[sX-LDA] SrPb2Bi (space group P4/mmm), -1.6% biaxial strain in the (110) plane: calculated VBM–CBM gap = 0.00 eV
[rVV10] CuSiSO2 (space group Pmc21, orthorhombic), at 2 GPa (remark: without LO-TO splitting): ω_max(Γ) = 908 cm-1
[SevenNet-0 (machine-learned potential)] BaLaBS4 (space group C2/m): compression modulus = 38 GPa
[DFT-r2SCAN] WAu5 (space group Cmmm, orthorhombic): formation energy = 0.40 eV per atom
[DFT-PBEsol] Au, biaxially strained by +3% in the (111) plane: product of resistivity and electron mean free path in the ab plane = 8.605 10⁻¹⁶ Ω m², ρλ figure of merit for c-axis transport = 8.425 10⁻¹⁶ Ω m², ⟨σ∥⟩ (tension positive) = 4.033 GPa
[DFT-HSE06] zinc-blende BAs, under uniaxial strain of +1.6% in the [110] direction: mean atomic volume = 13.7 A^3/atom [expt.: unstrained BAs (F-43m): volume 13.63 Å³/atom (diffraction)]
[DFT-r2SCAN] NaK2TlBr4 (space group Cmmm, orthorhombic): CBM effective mass = 0.73 mₑ
[SCAN] AlAs, at 3 GPa: calculated VBM–CBM gap = 1.69 eV [expt.: AlAs (F-43m) at ambient pressure: band gap 2.16 eV]